SiIn (P63mc) was studied in LDA (remark: doubtful: it includes the strain energy of another functional's geometry), where its energy per atom referenced to the I-4m2 structure equals 105.5 meV atom⁻¹.

Within LDA (VWN), Co2NiCu (I4/mmm) is found to have an electronic DOS in a window of about ±0.2 eV centered on the Fermi energy of 1.185 states/eV per atom, a ⟨vF⟩ of 2.625 10⁵ m/s, a spin polarisation near the Fermi level of -70.81 % and a highest spin moment of any atom of 1.609 μB.

NaCuCl2 (R-3m) was studied in PBEsol (remark: doubtful), where its directional harmonic mean hole mass ⟨1/mh*⟩⁻¹ equals 2.014 m0.

Within PBEsol, CaPbZr2O6 (I-42m) (remark: doubtful) is found to have an average electron effective mass of 0.50 m0.

Within PBE, ZrPbSi2O8 (Pmmm) (at 7.5 GPa) is found to have a lattice parameter a of 2.999 Å, a b lattice parameter of 6.488 Å, a c-axis lattice parameter of 6.608 Å, a crystallographic density Dx of 6.234 g/cm^3, an average nearest-neighbor distance of 1.893 Å and a min. Pb–1NN distance of 2.015 Å.

An atomically thin sheet of SbI3 was studied in PBEsol, where its ionization energy equals 6.10 eV.

Within PBE, MnZn5O6 (P3m1) (+3% uniaxial strain along [11-20]) is found to have a magnetic moment of 0.41 Bohr magnetons per atom.

WVS2Se2 (P3m1) (-2% biaxial strain in the (0001) plane) was studied in vdW-DF-cx, where its magnetic moment equals 0.13 Bohr magnetons per atom.

Within PBE, galena (PbS) (Fm-3m) (+2.4% uniaxial strain along [111]) is found to have an atomic volume of 27.3 A^3/atom. In experiments on unstrained PbS (Fm-3m), the volume is 25.91 Å³/atom (150 K, diffraction).

An atomically thin sheet of TiOCl was studied in PBE, where its electron work function equals 4.95 eV.

Li3AgAuH5 (Imm2) was studied in PBE+D3(BJ) (remark: without LO-TO splitting), where its highest-frequency Γ mode without LO–TO splitting equals 1290 cm^-1.

Pt6CoNiSi8 (Cm) was studied in PBEsol, where its electronic DOS in a window of about ±0.4 eV centered on the Fermi energy equals 0.255 states/eV per atom.

Within PBEsol, RbSb2 (Fd-3m) (on the lattice of KSb2) is found to have a B0 of 41 GPa.

TaZrSi2 (R-3m) (-1% biaxial strain in the (0001) plane) was studied in MACE-MPA-0 (machine-learned potential), where its elastic strain energy equals 1.862 meV atom⁻¹ and its mean biaxial stress (tension positive) equals -1.707 GPa.

Within PBE, ZnGeN2 (P3m1) is found to have an atomic volume of 12.0 A^3/atom. In the lab, ZnGeN2 (Pna21) shows a volume of 11.40 Å³/atom (diffraction).

Within GFN1-xTB (tight binding), MoSSe (Cm) (-3.6% biaxial strain in the (100) plane, other dimensions held) (remark: doubtful) is found to have an average electron effective mass of 0.75 m0.

Ir2PtPdSi4 (Pm) was studied in PBEsol, where its atomic volume equals 14.5 A^3/atom.

AuIn4 (Ccce) (-2% biaxial strain in the (010) plane) was studied in PBEsol, where its electronic DOS in a window of about ±0.2 eV centered on the Fermi energy equals 0.391 states/eV per atom and its mean biaxial stress (tension positive) equals -1.023 GPa.

Ti6C5 (C2/m) was studied in r²SCAN, where its electronic DOS in a window of about ±0.4 eV centered on the Fermi energy equals 0.281 states/eV per atom.

Y2C2N4O (C2/c) (-0.5% biaxial strain in the (001) plane) was studied in HSE06@PBE, where its calculated band-gap energy equals 4.82 eV.

KBaZrNbO6 (F-43m) was studied in r²SCAN, where its calculated minimum direct band gap equals 2.762 eV.

Within PBE, Tl3Al (P-6m2) (at 0.5 GPa) is found to have a ⟨vF⟩ of 8.821 10⁵ m/s.

Within PBEsol, VRu2NiSi4 (Pm) (on the lattice of HfRu2NiSi4) is found to have an average nearest-neighbor distance of 2.399 Å and an average V-site bond length (11 nearest neighbors) of 2.749 Å.

PbZnS2 (P63mc) was studied in rVV10, where its lowest zone-center optical phonon frequency (negative if imaginary) equals 21.10 cm^-1.